AgHg₂AlSe₄ (I4̄2m) | SOGGA | mean atomic volume: 26 A^3/atom
Sc₆Sn₂N (P3̄m1) | r²SCAN-L | theoretical Eg: 0.0 eV
Ta3In (P4/mmm), -1.2% biaxial strain in the (100) plane | PET-MAD-S 1.6 (machine-learned potential) | mean atomic volume: 18 A^3/atom
ordered Ge₀.₅Si₃.₅C (R3m), -1% isotropic strain within the (0001) plane | PET-MAD-S 1.6 (machine-learned potential) | lowest zone-center optical phonon frequency (negative if imaginary): 81.70 cm-1
Co₂IrAl₃ (P4/mmm) | DFT-PBEsol | mean atomic volume: 12 A^3/atom
SrBiF₅ (C2/c) | SOGGA | theoretical Eg: 4.6 eV
PtZnF₆ (R3̄), at the lattice parameters of PtHgF₆ | DFT-PBEsol | lowest zone-center optical phonon frequency (negative if imaginary): 85.55 cm-1 | mean clamped-ion dielectric constant: 3.229 | direction-averaged n(0): 1.797
Ca2PbCl6 (C2/m) | r²SCAN+rVV10 | directionally averaged hole effective mass (harmonic mean): 1.832 m_e
RhCu₇ (Fm3̄m) | DFT (r2SCAN) | lattice parameter along the a axis: 7.232 Å | calculated density: 9.617 g/cm³ | mean nearest-neighbour (NN) spacing: 2.557 Å
spinel TiS₂, strained +6.75% in shear between [110] and [001] | GFN1-xTB (tight binding) (remark: doubtful: so small a gap may close between the k-points) | theoretical Eg: 0.1 eV [measured: unstrained TiS2 (1T, P-3m1): band gap = 0.17 eV]
TaHfWMo (P4mm) | PBEsol+DMFT | largest lasting magnetic moment of any d shell in the paramagnetic regime: 0.166 Bohr magnetons | maximum instantaneous local moment of a d shell: 1.756 Bohr magnetons | mass enhancement m*/m: 1.053
K2SrI4 (C2/m) | DFT (r2SCAN) (remark: doubtful) | conduction-band effective mass: 0.66 m_e
LuNbO₄ (F4̄3m) | PBEsol+D3(BJ)-ATM | lowest zone-center optical phonon frequency (negative if imaginary): 26.89 cm-1 | mean clamped-ion dielectric constant: 2.386 | direction-averaged n(0): 1.545 | optical anisotropy Δn (ne − no): 0.000
Rh₃Pt (I4/mmm) | r²SCAN+SOC | electronic density of states near the Fermi level (within about 0.2 eV): 1.393 states/eV per atom | avg. Fermi velocity vF: 3.893 10⁵ m/s
PbF₄ (Fdd2), at the lattice parameters of ZrF₄ | HSE06+BSE | binding energy Eb of the lowest-energy direct exciton: 1.544 eV | optical gap (lowest bright exciton): 2.163 eV
BaHfAu₂Ga₂ (P6̄m2) | DFT-PBEsol | E_f: -0.6 eV/atom
BeHgS2 (Cm), +0.75% biaxial strain in the (001) plane | DFT (r2SCAN) | lattice parameter along the a axis: 12.52 Å | lattice parameter b: 3.733 Å | c-axis length: 6.742 Å | calculated density: 5.831 g/cm³ | mean nearest-neighbour (NN) spacing: 2.222 Å | d_min(Hg–first shell): 2.513 Å
K2TlAsCl6 (R3), -0.8% biaxial strain in the (11-20) plane | DD-RSH-CAM | theoretical minimum vertical band gap: 4.118 eV
Mn₃Ga₂Al (Cmmm) | DFT (r2SCAN) | electronic density of states near the Fermi level (within about 0.2 eV): 0.454 states/eV per atom | degree of spin polarisation around EF: -32.75 % | largest local spin magnetic moment μ_spin: 3.008 Bohr magnetons
SrHfSb (I4/mmm) | SG4 | E_f: -0.6 eV/atom
geikielite (MgTiO₃) | PET-OMAD-S (machine-learned potential) | polycrystalline shear modulus in the Voigt-Reuss-Hill approximation: 87.72 GPa | aggregate Young's modulus Y (VRH): 224.2 GPa | C11: 321.2 GPa | C12: 140.0 GPa | C13: 90.21 GPa | C33: 253.4 GPa
rock-salt InP (Fm-3m) | optB86b-vdW | mean atomic volume: 21 A^3/atom [measured: InP (F-43m): volume = 25.41 Å³/atom (diffraction)]
Cu₂SnCl₆ (R3), -1.5% isotropic strain within the (0001) plane | rVV10 | mean atomic volume: 23 A^3/atom
CdHgMg₄S₆ (P3m1) | r²SCANh | theoretical Eg: 2.2 eV